First-principles data

MACE-MPA-0 (machine-learned potential) predicts that Ru2In3Pb in Pmma has an incompressibility of 87 GPa. PBEsol predicts that Mn₂Ge in P6₃/mmc, No. 194 (-1% [0001] uniaxial strain) has a volume per atom of 12.1 A^3/atom. r2SCAN gives BiNaCl₆ in R-3m, No. 166 a volume per atom of 33.4 A^3/atom. SevenNet-l3i5 (machine-learned potential) gives SnGaCl5 in Immm a volume per atom of 29.4 A^3/atom. Stillinger-Weber (force field) gives Cd₅S₃Te₂ in Imm2, No. 44 (+1.5% biaxial strain parallel to (010), zero out-of-plane strain) a strain energy per atom of 4.697 meV/atom and a mean biaxial stress (tension positive) of 1.738 GPa. vdW-DF gives In₆NSb₅ in Pmm2, No. 25 an average DOS within approximately ±0.4 eV of the Fermi level of 0.154 states/eV per atom. PBEsol gives Hg₄FeHf in F-43m, No. 216 a frequency of the lowest Γ-point optical mode (negative values denote imaginary frequencies) of -65.17 cm-1. LDA predicts that Mg2SnO4 in Cmc21 (remark: doubtful: it includes the strain energy of another functional's geometry) has a formation energy from the elements of -2.61 eV atom⁻¹. rigid-ion Morse (force field) predicts that MgSc2SnO6 in R3 has a Voigt–Reuss–Hill shear modulus of 87.51 GPa, an E_Hill of 225.7 GPa, a C11 of 305.4 GPa, a C12 of 128.6 GPa, a C13 of 117.2 GPa and a C33 of 274.8 GPa. LDA gives Pb₂BaTe₃ in P-3m1, No. 164 (ε_biax = -0.5% in the (0001) plane) an electron effective mass m* of 0.17 m_0. r2SCAN gives Al₆MnSi₂ in P-62m, No. 189 a C33 of 128.1 GPa, a C44 of 68.72 GPa, a ν_VRH of 0.252, a longitudinal wave velocity of the polycrystalline aggregate of 7.470 km s⁻¹, a transverse sound velocity vt of the polycrystalline aggregate of 4.300 km s⁻¹ and a Debye temperature ΘD from the average sound velocity of 574.9 K. r2SCAN predicts that AgCu2GaTe4 in Fmm2 has a volume per atom of 27.5 A^3/atom. r2SCAN gives YZnIn in P-6m2 a formation energy from the elements of -0.55 eV atom⁻¹. PBEsol gives hcp Co in P6₃/mmc, No. 194 a volume per atom of 10.3 A^3/atom. As measured, it has a volume of 11.07 Å³/atom (diffraction). BEEF-vdW gives MgSc3O in Cmmm a computed energy gap of 0.00 eV. HSE06 predicts that V₇Ta in I4/mmm, No. 139 (+1.5% shear deformation between [001] and [100]) has a computed energy gap of 0.00 eV. HSE06 predicts that MnCu₂GeS₂Te₂ in C2, No. 5 has a largest atomic spin magnetic moment of 4.455 Bohr magnetons. r2SCAN+rVV10 predicts that HfZrGeO6 in P3m1 has a directional harmonic mean hole mass ⟨1/mh*⟩⁻¹ of 1.038 m_0. PET-OMat-S (machine-learned potential) gives MoW₄Ta₂ in R-3m, No. 166 (+2.4% [0001] uniaxial strain) a volume per atom of 16.7 A^3/atom. LDA predicts that PtW₃ in Pm-3n, No. 223 has an average DOS within approximately ±0.2 eV of the Fermi level of 0.919 states/eV per atom. r2SCAN gives CuV₂Ge in Ama2, No. 40 a crystallographic density Dx of 7.483 g/cm^3, an average distance from each atom to its closest neighbor of 2.395 Å, a lattice parameter a of 4.512 Å, a b-axis length of 6.832 Å, a c-axis lattice parameter of 6.855 Å and a mean distance between the germanium site and the 12 closest atoms of 2.647 Å. vdW-DF-cx predicts that PbCd₂ in Fm-3m, No. 225 (using the Mg₂Pb cell parameters) has an average DOS within approximately ±0.2 eV of the Fermi level of 0.287 states/eV per atom and a mean Fermi velocity ⟨vF⟩ of 10.25 10⁵ m/s. r2SCAN gives BaScRhO6 in P-31c (-3% biaxial strain in the (0001) plane, other dimensions held) an average distance from each atom to its closest neighbor of 1.986 Å, a shortest bond length from Rh to its first coordination sphere of 1.888 Å and a maximum first-shell bond length around rhodium of 1.888 Å. r2SCAN+rVV10 predicts that CoTa in Pnma, No. 62 has a volume per atom of 14.0 A^3/atom. AM05 gives Cd₃BeS₄ in I-42m, No. 121 a directional harmonic mean hole mass ⟨1/mh*⟩⁻¹ of 0.384 m_0. r2SCAN gives Ca2Au4GaGe3 in P-4m2 (at 8 GPa) a volume change of -7.448 %. PBEsol gives Sn₃Te in I-4, No. 82 a crystallographic density Dx of 7.105 g/cm^3, an average distance from each atom to its closest neighbor of 3.065 Å, a lattice parameter a of 11.91 Å, a c-axis lattice parameter of 6.375 Å and an average Sn-site bond length (first coordination sphere) of 3.525 Å. PBEsol+DMFT gives Mo₂WTe₆ in P-6m2, No. 187 a computed energy gap of 0.81 eV. SevenNet-0 (machine-learned potential) gives TaTiO₄ in P2/c, No. 13 a ΔE vs. P21/c order of -6.060 meV/atom. PBEsol gives enargite (Cu₃AsS₄) a volume per atom of 17.9 A^3/atom. Experimentally, it has a volume of 18.27 Å³/atom (diffraction). mBEEF gives GaNbZr in I4/mmm, No. 139 (+1% [110] uniaxial strain) a computed energy gap of 0.00 eV. WC predicts that Au₃FeC₆N₆ in P-31m, No. 162 has a net magnetic moment μ of 0.03 Bohr magnetons per atom.